r²SCAN and r²SCAN+rVV10 predicts that BaSnS2 (space group Pm) has a static relative permittivity of 18.5.

r²SCAN and r²SCAN+rVV10 gives TaCuRb2S4 (space group Fddd, No. 70) a static relative permittivity of 6.5.

DFT-r2SCAN predicts that RhPSe (space group P213) has a static relative permittivity of 20.5.

r²SCAN+U and HSE06 predicts that 1:2 ordered perovskite Nb2CoBa3O9 has a static relative permittivity of 38.4. Experiment gives it a static permittivity of 32 (polycrystal, microwave permittivity).